Relaxed structures from a DFT study of Ca on B's site in BP (F-43m)

They can include metastable forms and reference structures, such as a clean host or a free molecule. Learned potentials proposed many of the starting structures, and made any amorphous part.

A periodic cell (B26CaP27, charge -1), relaxed in HSE06:
54
Lattice="-6.8043 0 6.8043 0 6.8043 6.8043 -6.8043 6.8043 0" pbc="T T T"
Ca -6.806 6.812 0.812
P -3.401 3.405 3.351
P -5.674 5.677 3.363
P -7.932 7.937 3.365
B -2.268 2.272 4.494
B -4.535 4.538 4.494
B -6.803 6.807 4.517
P -5.686 3.4 5.605
P -7.944 5.666 5.634
P -3.397 5.687 5.605
P -10.209 7.926 5.605
P -5.661 7.948 5.635
P -7.92 10.213 5.605
B -4.517 2.295 6.667
B -2.286 4.513 6.667
B -6.795 4.539 6.771
B -9.073 6.815 6.771
B -4.534 6.798 6.771
B -6.811 9.075 6.771
P -10.206 10.209 7.83
P -7.936 3.405 7.889
P -10.207 5.673 7.89
P -5.666 5.67 7.905
P -7.941 7.944 7.905
P -3.4 7.94 7.89
P -5.669 10.209 7.888
P -11.953 8.465 8.34
P -8.454 11.956 8.337
B -9.064 4.546 9.038
B -4.534 4.539 9.037
B -6.803 6.807 9.041
B -9.071 9.076 9.037
B -4.542 9.068 9.038
B -6.816 2.333 9.094
B -11.282 6.793 9.093
B -2.325 6.821 9.093
B -6.79 11.281 9.092
P -7.932 5.677 10.178
P -10.166 7.927 10.199
P -5.674 7.937 10.178
P -12.487 10.25 10.199
P -7.923 10.169 10.198
P -10.244 12.49 10.2
B -6.781 4.55 11.32
B -9.06 6.829 11.317
B -4.546 6.785 11.318
B -11.333 9.082 11.319
B -6.826 9.064 11.32
B -9.077 11.335 11.319
P -7.958 7.957 12.412
P -12.454 12.46 12.415
P -10.205 10.208 12.456
B -9.073 9.078 13.552
B -11.336 11.34 13.551

A periodic cell (B26CaP27, charge +3), relaxed in HSE06 with forces of up to 0.19 eV/Å left:
54
Lattice="-6.8043 0 6.8043 0 6.8043 6.8043 -6.8043 6.8043 0" pbc="T T T"
B -4.577 4.578 0.004
Ca -0.39 0.562 0.397
B -6.724 4.488 2.266
B -2.249 4.486 2.25
B -4.467 6.684 2.285
P -3.378 3.358 3.375
P -5.65 5.636 3.422
P -7.901 7.897 3.387
B -4.52 4.468 4.522
B -9.084 4.552 4.536
B -2.259 6.667 4.501
B -6.778 6.783 4.528
B -9.049 9.04 4.508
P -10.173 7.9 5.64
P -5.658 7.928 5.649
P -7.912 10.165 5.635
P -5.674 3.366 5.67
P -3.423 5.631 5.656
P -7.921 5.661 5.652
B -2.256 4.484 6.726
B -6.788 4.526 6.781
B -9.05 6.786 6.792
B -4.535 6.784 6.776
B -11.279 9.05 6.754
B -6.789 9.051 6.788
P -7.903 3.388 7.893
P -10.159 5.632 7.91
P -5.666 5.662 7.909
P -7.913 7.915 7.904
P -3.406 7.907 7.891
P -5.645 10.169 7.909
P -10.198 10.208 7.967
P -8.198 12.07 8.205
P -11.976 8.236 8.333
B -6.797 6.787 9.047
B -9.027 9.06 9.033
B -4.546 4.552 9.072
B -4.514 9.047 9.053
B -13.557 9.1 9.109
B -9.078 13.581 9.064
P -7.911 5.626 10.154
P -5.65 7.905 10.162
P -10.186 8.032 10.208
P -7.964 10.207 10.194
P -12.482 10.262 10.242
P -10.24 12.475 10.223
B -4.55 6.804 11.342
B -6.762 9.042 11.287
B -6.802 4.557 11.358
B -11.355 9.114 11.357
P -8.349 8.258 11.976
P -10.26 10.277 12.482
P -12.501 12.499 12.472
B -9.132 9.113 13.552

A periodic cell (B26CaP27, charge +2, net moment 1 μB), relaxed in DD-RSH-CAM:
54
Lattice="-6.8043 0 6.8043 0 6.8043 6.8043 -6.8043 6.8043 0" pbc="T T T"
Ca -6.807 6.81 0.852
P -3.401 3.401 3.327
P -5.7 5.699 3.34
P -7.907 7.908 3.34
B -2.258 2.26 4.447
B -4.545 4.543 4.447
B -6.804 6.803 4.515
P -5.673 3.441 5.602
P -7.935 5.671 5.641
P -3.445 5.676 5.599
P -10.162 7.931 5.599
P -5.672 7.936 5.64
P -7.934 10.165 5.602
B -4.48 2.318 6.629
B -2.322 4.485 6.629
B -6.792 4.546 6.776
B -9.062 6.812 6.775
B -4.545 6.795 6.775
B -6.814 9.061 6.776
P -7.924 3.409 7.885
P -10.199 5.681 7.885
P -5.675 5.678 7.91
P -7.931 7.93 7.909
P -3.408 7.925 7.886
P -5.682 10.198 7.885
P -10.206 10.205 8.055
P -11.969 8.444 8.215
P -8.442 11.966 8.215
B -9.069 4.537 9.025
B -4.538 9.069 9.025
B -6.771 2.342 9.067
B -4.579 4.579 9.109
B -11.271 6.832 9.065
B -6.804 6.804 9.05
B -2.337 6.774 9.068
B -9.028 9.028 9.109
B -6.835 11.267 9.065
P -7.943 5.663 10.156
P -10.165 7.931 10.248
P -5.663 7.943 10.156
P -7.929 10.162 10.249
P -10.247 12.48 10.25
P -12.482 10.25 10.251
B -6.835 4.561 11.328
B -9.047 6.771 11.324
B -4.56 6.835 11.325
B -6.772 9.046 11.327
B -11.33 9.083 11.353
B -9.081 11.329 11.352
P -7.954 7.952 12.364
P -12.461 12.463 12.369
P -10.206 10.206 12.493
B -9.05 9.05 13.576
B -11.362 11.362 13.576

A periodic cell (B26CaP27, charge +1), relaxed in DD-RSH-CAM with forces of up to 0.18 eV/Å left:
54
Lattice="-6.8043 0 6.8043 0 6.8043 6.8043 -6.8043 6.8043 0" pbc="T T T"
Ca -6.808 6.807 0.852
P -3.401 3.405 3.326
P -5.701 5.704 3.323
P -7.904 7.91 3.325
B -2.252 2.259 4.441
B -4.55 4.551 4.44
B -6.803 6.806 4.507
P -5.676 3.444 5.593
P -7.935 5.674 5.635
P -3.445 5.681 5.59
P -10.161 7.932 5.589
P -5.672 7.939 5.634
P -7.931 10.17 5.593
B -4.482 2.318 6.612
B -2.32 4.491 6.612
B -6.791 4.551 6.775
B -9.06 6.816 6.776
B -4.547 6.798 6.774
B -6.815 9.063 6.775
P -7.931 3.414 7.88
P -10.198 5.677 7.881
P -5.675 5.68 7.915
P -7.931 7.934 7.915
P -3.409 7.935 7.882
P -5.675 10.2 7.881
P -10.206 10.209 8.055
P -11.963 8.454 8.198
P -8.443 11.969 8.193
B -9.062 4.548 9.032
B -4.545 9.066 9.031
B -6.769 2.349 9.06
B -4.577 4.582 9.116
B -11.267 6.838 9.06
B -6.803 6.807 9.06
B -2.338 6.776 9.06
B -9.029 9.032 9.115
B -6.838 11.266 9.06
P -7.938 5.671 10.179
P -10.167 7.921 10.248
P -5.668 7.942 10.178
P -7.915 10.166 10.249
P -12.495 10.251 10.249
P -10.242 12.498 10.247
B -6.81 4.563 11.338
B -9.052 6.799 11.331
B -4.555 6.814 11.331
B -6.797 9.05 11.337
B -11.331 9.085 11.344
B -9.078 11.334 11.342
P -7.951 7.948 12.423
P -12.46 12.47 12.424
P -10.204 10.209 12.483
B -9.064 9.067 13.559
B -11.346 11.349 13.559

A periodic cell (B26CaP27, net moment 1 μB), relaxed in DD-RSH-CAM:
54
Lattice="-6.8043 0 6.8043 0 6.8043 6.8043 -6.8043 6.8043 0" pbc="T T T"
Ca -6.805 6.806 0.832
P -3.401 3.405 3.338
P -5.686 5.688 3.35
P -7.921 7.926 3.35
B -2.262 2.268 4.473
B -4.54 4.541 4.473
B -6.803 6.807 4.514
P -5.683 3.419 5.601
P -7.94 5.67 5.635
P -3.418 5.685 5.6
P -10.188 7.929 5.6
P -5.667 7.944 5.635
P -7.924 10.195 5.601
B -4.5 2.307 6.648
B -2.302 4.503 6.648
B -6.795 4.543 6.774
B -9.068 6.815 6.774
B -4.539 6.799 6.773
B -6.812 9.07 6.774
P -7.934 3.407 7.885
P -10.204 5.676 7.887
P -5.67 5.675 7.907
P -7.936 7.939 7.907
P -3.403 7.938 7.886
P -10.205 10.209 7.926
P -5.672 10.206 7.885
P -11.962 8.456 8.273
P -8.446 11.964 8.271
B -9.063 4.547 9.035
B -6.803 6.807 9.048
B -4.543 9.067 9.035
B -6.795 2.338 9.081
B -4.553 4.557 9.069
B -11.278 6.813 9.081
B -2.329 6.801 9.081
B -9.053 9.057 9.069
B -6.811 11.276 9.081
P -7.934 5.675 10.176
P -10.166 7.926 10.221
P -5.672 7.938 10.177
P -7.922 10.168 10.221
P -12.489 10.251 10.221
P -10.244 12.492 10.221
B -6.795 4.555 11.325
B -9.058 6.814 11.321
B -4.548 6.8 11.321
B -11.333 9.083 11.33
B -6.811 9.059 11.325
B -9.077 11.336 11.33
P -7.955 7.954 12.412
P -12.456 12.464 12.412
P -10.205 10.209 12.467
B -9.069 9.072 13.554
B -11.342 11.346 13.554

A periodic cell (B26CaP27, charge -1), relaxed in DD-RSH-CAM:
54
Lattice="-6.8043 0 6.8043 0 6.8043 6.8043 -6.8043 6.8043 0" pbc="T T T"
Ca -6.806 6.812 0.821
P -3.401 3.405 3.35
P -5.675 5.678 3.363
P -7.932 7.936 3.364
B -2.268 2.272 4.493
B -4.535 4.538 4.493
B -6.803 6.807 4.518
P -5.687 3.401 5.603
P -7.945 5.666 5.634
P -3.397 5.688 5.604
P -10.209 7.926 5.604
P -5.661 7.948 5.635
P -7.92 10.213 5.604
B -4.517 2.296 6.665
B -2.287 4.513 6.665
B -6.795 4.539 6.771
B -9.073 6.816 6.771
B -4.534 6.798 6.772
B -6.811 9.075 6.771
P -10.206 10.209 7.834
P -7.936 3.404 7.887
P -10.208 5.673 7.889
P -5.666 5.67 7.905
P -7.941 7.944 7.905
P -3.399 7.94 7.888
P -5.67 10.21 7.887
P -11.947 8.471 8.344
P -8.46 11.949 8.34
B -9.065 4.546 9.037
B -4.534 4.539 9.039
B -6.803 6.807 9.041
B -9.071 9.075 9.038
B -4.542 9.068 9.037
B -6.817 2.332 9.093
B -11.283 6.792 9.092
B -2.324 6.821 9.092
B -6.789 11.282 9.092
P -7.932 5.676 10.177
P -10.167 7.928 10.198
P -5.674 7.937 10.177
P -12.486 10.249 10.198
P -7.923 10.169 10.198
P -10.243 12.49 10.2
B -6.78 4.55 11.32
B -9.06 6.829 11.316
B -4.546 6.784 11.318
B -11.333 9.082 11.32
B -6.826 9.064 11.319
B -9.077 11.335 11.32
P -7.954 7.954 12.413
P -12.458 12.464 12.415
P -10.205 10.208 12.457
B -9.072 9.076 13.55
B -11.338 11.341 13.549

A periodic cell (B26CaP27, charge +3), relaxed in DD-RSH-CAM with forces of up to 0.20 eV/Å left:
54
Lattice="-6.8043 0 6.8043 0 6.8043 6.8043 -6.8043 6.8043 0" pbc="T T T"
B -4.578 4.579 0.004
Ca -0.393 0.565 0.399
B -6.722 4.488 2.266
B -2.25 4.487 2.251
B -4.467 6.682 2.285
P -3.378 3.358 3.376
P -5.651 5.636 3.423
P -7.901 7.896 3.386
B -4.52 4.468 4.523
B -9.083 4.552 4.535
B -2.259 6.666 4.502
B -6.778 6.784 4.528
B -9.049 9.039 4.508
P -10.172 7.899 5.639
P -5.658 7.928 5.648
P -7.911 10.164 5.634
P -5.675 3.365 5.671
P -3.423 5.631 5.657
P -7.921 5.661 5.651
B -2.255 4.484 6.725
B -6.789 4.526 6.781
B -9.049 6.786 6.792
B -4.535 6.785 6.776
B -11.279 9.048 6.753
B -6.788 9.051 6.788
P -7.903 3.389 7.893
P -10.158 5.632 7.909
P -5.666 5.662 7.909
P -7.912 7.914 7.903
P -3.407 7.907 7.891
P -5.645 10.169 7.908
P -10.197 10.208 7.966
P -8.196 12.072 8.204
P -11.976 8.236 8.335
B -6.797 6.787 9.047
B -9.026 9.06 9.033
B -4.546 4.552 9.071
B -4.514 9.047 9.053
B -13.558 9.1 9.109
B -9.078 13.582 9.064
P -7.91 5.626 10.154
P -5.65 7.905 10.162
P -10.186 8.031 10.208
P -7.962 10.206 10.195
P -12.483 10.262 10.241
P -10.24 12.474 10.222
B -4.551 6.804 11.342
B -6.761 9.04 11.288
B -6.801 4.557 11.359
B -11.354 9.114 11.356
P -8.353 8.262 11.974
P -10.26 10.277 12.482
P -12.502 12.501 12.474
B -9.133 9.115 13.554
